Simulation summary

1. Cu2ThO4 (space group I41/a): r²SCAN+U density ρ 8.42 g/cm³, energy relative to competing phases 71 meV per atom
2. Ti5Si3 (space group I4/mcm): r2SCAN V/N 15.2 Å^3/atom [experiment: Ti5Si3 (P63/mcm): volume 15.57 Å³/atom (diffraction)]
3. wurtzite copper hydride: r2SCAN density ρ 6.81 g/cm³, energy relative to competing phases 116 meV per atom, cohesive energy Ec 3.00 eV per atom [experiment: density 6.39 g/cm³ (wurtzite)]
4. GeMoO4 (space group P-1), (1-10) slab: r2SCAN γ_surf 1.49 J m-2
5. Mn2AlGe2 (space group P63/mmc): r2SCAN magnetic moment 0.00 μ_B/atom
6. Y2ThFe4Rh2Ge2Si4 (space group I4/mmm): r2SCAN density ρ 7.31 g/cm³, cohesive energy Ec 5.40 eV per atom, D(EF) 0.349 per eV per atom
7. manganese sesquioxide (space group C2/c): r²SCAN+U enthalpy of formation -1.98 eV per atom [experiment: Mn2O3 (phase not stated): formation enthalpy -959 kJ/mol (298 K)]
8. LaNbS4 (space group Fmm2): r²SCAN+rVV10 calculated direct band gap 0.99 eV
9. La2ScNiPt2C4 (space group P21/c): r2SCAN density ρ 8.55 g/cm³, energy relative to competing phases 94 meV per atom, cohesive energy Ec 6.41 eV per atom, D(EF) 0.27 per eV per atom
10. La3RuIn (space group Pnma): r2SCAN magnetic moment 0.00 μ_B/atom
11. Cs3W2Br9 (space group P63/mmc): HSEsol magnetic moment 0.00 μ_B/atom
12. AgCu2AsS4 (space group Pmn21): r²SCAN+rVV10 bulk modulus K 77 GPa
13. NdCoSb2 (space group P4/nmm): r2SCAN (remark: 4f moments left out) magnetic moment 0.00 μ_B/atom
14. Zr2WB2 (space group P4/mbm): r2SCAN shear modulus G 137.2 GPa, elastic modulus (E) 338 GPa
15. ZnAlSbSe (space group R3m): r²SCAN+rVV10 magnetic moment 0.00 μ_B/atom
16. Pd3Ge2O5 (space group C2/m): r2SCAN enthalpy of formation -1.16 eV per atom
17. Cs2CaSe2 (space group Ibam): HSEsol magnetic moment 0.00 μ_B/atom
18. CaPtGa2O5 (space group P2/m): r2SCAN density ρ 7.25 g/cm³, energy relative to competing phases 117 meV per atom, cohesive energy Ec 4.99 eV per atom, D(EF) 0.05 per eV per atom
19. full-Heusler Co2FeSn: r2SCAN largest atomic magnetic moment 3.19 μ_B, magnetization 1.32 T, modulus of the electron spin polarization P(EF) 100 %, energetic preference for ferromagnetism over the lowest-lying alternative ordering 152 meV per magnetic atom [experiment: Co2FeSn (Fm-3m): saturation moment per atom 1.295 μB (film, 5 K, magnetometry)]
20. lithium orthoniobate (space group C2/m): r2SCAN bulk modulus K 96 GPa
21. GeBi2Po2Te2 (space group R-3m): r²SCAN+D4 V/N 33.5 Å^3/atom
22. SrBiCdFeO6 (space group R3): spin-polarised G0W0 from r²SCAN E(lowest empty d) − E_CBM (G0W0, r2SCAN starting point) 0.63 eV
23. Ge2MoO7 (space group I212121): r²SCAN+rVV10 magnetic moment 0.00 μ_B/atom
24. BiAlO3 (space group Cm), wavelength: 532: HSE06 with independent particles linear absorption coefficient at a wavelength of 532 nm from HSE06 hybrid-functional bands 0 per μm, ε∞ (HSE06-IPA) 4.83, Abbe number from the HSE06 band structure 23.3
25. BaSn2 (space group P-3m1), (0001) slab: r2SCAN vacuum work function 1.52 eV
26. Co3MnSe4 (space group P-3m1): r²SCAN+rVV10 calculated bandgap energy 0.00 eV
27. FeSiO4 (space group Cmcm): r²SCAN+U magnetic moment 0.67 μ_B/atom
28. TaNbSb2 (space group C2/m): r²SCAN+rVV10 enthalpy of formation -0.29 eV per atom
29. Ge2V3S6 (space group R-3): HSE06 calculated direct band gap 2.45 eV
30. YCoC2 (space group Amm2): r2SCAN V/N 11.9 Å^3/atom
31. CuMnO2 (space group Pnma): r²SCAN+U shear modulus G 45 GPa, elastic modulus (E) 121 GPa
32. Pd21Ag7Si12 (space group P-1), no spin: r2SCAN enthalpy of formation -0.51 eV per atom